Within vdW-DF2, Li2AgSn (F-43m) is found to have a cell volume per atom of 19.6 Å3/atom. Experiment gives Li2AgSn (F-43m) a volume of 17.58 Å³/atom (diffraction). ordered Ba0.5Sr0.5Te (P4/mmm) (at 1 GPa) was studied in PET-OMAD-S (machine-learned potential), where its cell volume per atom equals 38.0 Å3/atom. BaYB2O6 (R-3) was studied in DFT (r2SCAN), where its cell volume per atom equals 14.3 Å3/atom. Cd2HgS3 (Cmc21) was studied in Stillinger-Weber (force field), where its cell volume per atom equals 24.9 Å3/atom. Within vdW-DF2, PbSn4Se5 (R-3m) is found to have a cell volume per atom of 31.5 Å3/atom. Hg2Zn4TeSSe4 (C2) was studied in hybrid DFT (HSE06), where its cell volume per atom equals 25.5 Å3/atom. Within r²SCAN+D3(BJ)+SOC, Hf2SnS6 (P-3m1) is found to have a cell volume per atom of 22.5 Å3/atom. HfZr2TiO8 (I-42m) (+2% biaxial strain in the (001) plane) was studied in DFT (PBEsol), where its cell volume per atom equals 11.2 Å3/atom.